DFT results

tetragonal Ba₂FeNbO₆ (P4/mmm), ε_[100] = +2%, uniaxial by PBEsol (remark: not the ground state) → volume per atom 13.1 Å³/atom
quartz-type GaAsO₄, +1% (0001) biaxial strain by HSE06@PBE → computed minimum direct energy gap 4.969 eV
tetragonal EuSi₂ (I4₁/amd) by revPBE → net magnetic moment μ 2.28 μ_B/atom
CdZnSSe (P3m1), +2.4% uniaxial strain along [0001] by LDA → electron band mass 0.07 m_0
orthorhombic AgCuAs₂S₂ (Pmc2₁) by PBEsol → DOS within ~0.4 eV of EF 0.114 states/eV per atom
MoReS₄, nanosheet, both in-plane lattice constants changed by +0.8% by CHGNet 0.3.0 (machine-learned potential) → lowest optical phonon frequency at Γ (imaginary shown as negative) 121.0 cm^-1
orthorhombic TaNbO₅ (Pmn2₁), -1.5% (010) biaxial strain by HSE06@PBE → computed minimum direct energy gap 4.889 eV
Bi (P4/nmm) by PW91 (remark: doubtful) → volume per atom 35.1 Å³/atom [experiment: Bi (R-3m): volume 35.38 Å³/atom (diffraction)]
tetragonal CsHg₄As₃ (P4/mmm) by PET-OMat-S (machine-learned potential) → c44 6.48 GPa, VRH Poisson's ratio 0.352, longitudinal sound velocity vl (polycrystalline) 1.952 km s⁻¹, polycrystalline shear wave velocity 0.933 km s⁻¹, elastic-constant Debye temperature TD 101.2 K
trigonal Pb₂SnNb₃O₉ (P-3m1), -0.8% (0001) biaxial strain by r2SCAN → DOS within ~0.4 eV of EF 0.359 states/eV per atom, E_strain 0.355 meV atom⁻¹, average in-plane stress (σxx + σyy)/2 (tensile > 0) -0.522 GPa
Pb₂SSe, nanosheet, both in-plane lattice constants changed by +1% by r2SCAN → electron band mass 0.16 m_0
tetragonal LaGeSn (I-4m2) by MACE-MPA-0 (machine-learned potential) → E_f -0.59 eV atom⁻¹
rhombohedral NaLiSbNbS₆ (R3) by PBE (remark: doubtful) → harmonic mean of the directional hole effective masses 0.540 m_0
tetragonal SnSiC₂ (P-4m2), biaxially strained by +2.4% in the (001) plane, cell otherwise fixed by PBE → low-frequency dielectric constant 13.1
monoclinic Pd₃AgCu₂Sn₂ (Pm) by r2SCAN → DOS within ~0.2 eV of EF 0.344 states/eV per atom
rhombohedral Co₃NiSi₄ (R3), -2% (11-20) biaxial strain by GFN1-xTB (tight binding) → E_strain 6.832 meV atom⁻¹, average in-plane stress (σxx + σyy)/2 (tensile > 0) -4.755 GPa